{"formula": "hexagonal Ti₅Sn₄", "sg": "P6₃/mcm", "xc": "DFT-r2SCAN", "largest atomic moment [μB]": 0.50, "magnetisation [T]": 0.06, "size of the spin polarisation at Fermi level [%]": 15, "lead of parallel spins over the best other order [meV per magnetic atom]": 4}
{"formula": "hexagonal LaMn₂Ni₄", "sg": "P6₃/mmc", "xc": "DFT-r2SCAN", "largest atomic moment [μB]": 3.93, "magnetisation [T]": 1.06, "size of the spin polarisation at Fermi level [%]": 50, "lead of parallel spins over the best other order [meV per magnetic atom]": 15}
{"formula": "NaFeS2", "sg": "Pna21", "xc": "DFT-r2SCAN", "largest atomic moment [μB]": 3.42, "magnetisation [T]": 0.00, "lead of parallel spins over the best other order [meV per magnetic atom]": -507}
{"formula": "monoclinic NiIrPS₃", "sg": "P2₁", "xc": "r2SCAN+rVV10", "largest atomic moment [μB]": 1.20, "magnetisation [T]": 0.00, "lead of parallel spins over the best other order [meV per magnetic atom]": -81}
{"formula": "Eu2RhPt", "sg": "Amm2", "xc": "DFT-r2SCAN", "remark": "the magnetic order is undecided", "largest atomic moment [μB]": 6.65, "magnetisation [T]": 1.64, "size of the spin polarisation at Fermi level [%]": 76, "lead of parallel spins over the best other order [meV per magnetic atom]": 4}
{"formula": "MnO(SeO3)", "sg": "P21/m", "xc": "r2SCAN+rVV10", "largest atomic moment [μB]": 2.36, "magnetisation [T]": 0.00, "lead of parallel spins over the best other order [meV per magnetic atom]": -15, "observed": "MnO(SeO3) (β, ZnSO4 type, Pnma): ordered moment 4.95 μB (for Mn, 5 K, neutron diffraction)"}
{"formula": "trigonal LiCo₂InS₄", "sg": "P-3m1", "xc": "r2SCAN+rVV10", "largest atomic moment [μB]": 2.25, "magnetisation [T]": 0.00, "lead of parallel spins over the best other order [meV per magnetic atom]": -126}
{"formula": "2H-copper(I) chromite", "xc": "r2SCAN+U", "largest atomic moment [μB]": 2.44, "magnetisation [T]": 0.00, "lead of parallel spins over the best other order [meV per magnetic atom]": -4, "observed": "CuCrO2 (R-3m): ordered moment 2.8 μB (single crystal, for Cr, 5 K, neutron diffraction)"}
{"formula": "cubic LiMn₂Ge", "sg": "F-43m", "xc": "DFT-PBE", "largest atomic moment [μB]": 3.04, "magnetisation [T]": 0.23, "size of the spin polarisation at Fermi level [%]": 100}
{"formula": "monoclinic Sr₄Fe₂Ti₂O₁₁", "sg": "Cc", "xc": "DFT-r2SCAN", "largest atomic moment [μB]": 3.74, "magnetisation [T]": 0.00, "lead of parallel spins over the best other order [meV per magnetic atom]": -245}
{"formula": "monoclinic Na₃FeF₅", "sg": "C2/c", "xc": "r2SCAN+U", "remark": "the magnetic order is undecided", "largest atomic moment [μB]": 3.43, "magnetisation [T]": 0.43, "lead of parallel spins over the best other order [meV per magnetic atom]": 0.0}
{"formula": "monoclinic KMoP₂Se₇", "sg": "C2", "xc": "DFT-r2SCAN", "largest atomic moment [μB]": 2.02, "magnetisation [T]": 0.00, "lead of parallel spins over the best other order [meV per magnetic atom]": -26}
{"formula": "U2NiSi3", "sg": "Fmmm", "xc": "DFT-r2SCAN", "remark": "the magnetic order is undecided", "largest atomic moment [μB]": 2.33, "magnetisation [T]": 0.27, "size of the spin polarisation at Fermi level [%]": 5, "lead of parallel spins over the best other order [meV per magnetic atom]": -27}
{"formula": "triclinic Cs₃Fe₅O₁₀", "sg": "P1", "xc": "r2SCAN+U", "largest atomic moment [μB]": 3.63, "magnetisation [T]": 0.00, "lead of parallel spins over the best other order [meV per magnetic atom]": -152}
{"formula": "trigonal SrMnTeO₆", "sg": "P312", "xc": "r2SCAN+U", "largest atomic moment [μB]": 2.62, "magnetisation [T]": 0.00, "lead of parallel spins over the best other order [meV per magnetic atom]": -1}
{"formula": "monoclinic Ni(ClO₂)₂Cl₂", "sg": "C2/m", "xc": "r2SCAN+U", "largest atomic moment [μB]": 1.69, "magnetisation [T]": 0.00, "lead of parallel spins over the best other order [meV per magnetic atom]": -68}